DFT results

Calculations on Sr2HfTaO6 [P4/mmm, tetragonal] with MACE-MPA-0 (machine-learned potential) yield a volume of 13.8 Å³/atom. Calculations on V3Pb [P6_3/mmc, hexagonal] ((0001) in-plane biaxial strain of +1%) with r2SCAN meta-GGA yield a strain normal to the (0001) plane of -0.662 %. Calculations on V2HfSi [Fm-3m] with DFT (PBEsol) (remark: doubtful) yield a volume of 14.4 Å³/atom. With DFT-LDA, we obtain for Ti3Nb2N5 [R-3m, rhombohedral] (P = 6 GPa) a change in volume of -1.740 %. Calculations on InGaO3 [R-3, rhombohedral] (P = 16 GPa) with PET-OMAD-S (machine-learned potential) yield a volume of 10.4 Å³/atom. In the lab, InGaO3 (P63/mmc) at ambient pressure shows a volume of 11.42 Å³/atom (diffraction). With r2SCAN+rVV10, we obtain for Ge2BiSbTe5 [R3m, rhombohedral] (remark: doubtful: it includes the strain energy of another functional's geometry) a formation energy of -0.11 eV/atom. Calculations on Cs2AgGaCl6 [Fm-3m, cubic] with SevenNet-0 (machine-learned potential) yield a volume of 28.4 Å³/atom. Calculations on MoReC2Te2 [P2/m, monoclinic] with SevenNet-l3i5 (machine-learned potential) (remark: doubtful: it relaxed to a cell whose proportions differ from the given one's by over 8%) yield a shear modulus (Hill average) of 43.43 GPa and a Young's modulus (Hill average) of 119.2 GPa. Calculations on Ca2TiPtO6 [C2/m, monoclinic] ((010) in-plane biaxial strain of -0.5%) with MACE-MPA-0+D3(BJ) (machine-learned potential) yield a volume of 11.2 Å³/atom. Calculations on HgHfNSb [P3m1, trigonal] with MACE-MPA-0 (machine-learned potential) (remark: doubtful: it relaxed to a cell whose proportions differ from the given one's by over 8%) yield a volume of 28.3 Å³/atom. With DFT (PBEsol), we obtain for BaSrZr2O6 [P4/mmm, tetragonal] ((001) in-plane biaxial strain of +2%) a mean in-plane stress, positive in tension of 6.716 GPa. With PBEsol+D3(BJ), we obtain for indium metal (In) [Fm-3m, cubic] (remark: doubtful: the k-mesh, or the interpolation on it, may be too coarse) a density of states within about 0.2 eV of the Fermi level of 0.417 states/eV per atom and a mean Fermi velocity of 15.46 10⁵ m/s. Calculations on indium(II) sulfide (InS) [P-6m2, hexagonal] ((0001) in-plane biaxial strain of -1.5%) with PBE+D3(BJ) yield a theoretical band gap of 1.02 eV. As measured, unstrained InS (β, orthorhombic, Pnnm) has a band gap of 2.07 eV (indirect). Calculations on SiGe [P3m1] (-1.5% uniaxial strain along [1-100]) with PET-OMAD-S (machine-learned potential) yield an energy relative to the unstrained cell of 1.704 meV/atom and a uniaxial stress, positive in tension of -1.762 GPa. With PBE+U, we obtain for Sr3CaFe4O8 [Pmmm] a largest spin moment on one atom of 3.700 μB. Calculations on a sheet of LiFeI4 with MS2 yield a net magnetic moment of 0.00 μB/atom.